Compound  Space group  System  Functional  Remark  Result  experiment
UCoAl4  P-62m  +3% uniaxial strain along [0001], other dimensions held  PBEsol  -  magnetization M 0.30 μB per atom  -
ordered Sn0.5Ge1.5C3  R3m  -  r2SCAN  -  atomic volume 11.9 Å^3/atom  -
ZnS  Cmcm  -  r2SCAN+rVV10  -  atomic volume 18.4 Å^3/atom  ZnS (10-layer polytype, P63mc): volume 19.76 Å³/atom (diffraction)
Mg5SnSe4Te2  Pmm2  -  LDA  doubtful: it includes the strain energy of another functional's geometry  enthalpy of formation -0.80 eV atom⁻¹  -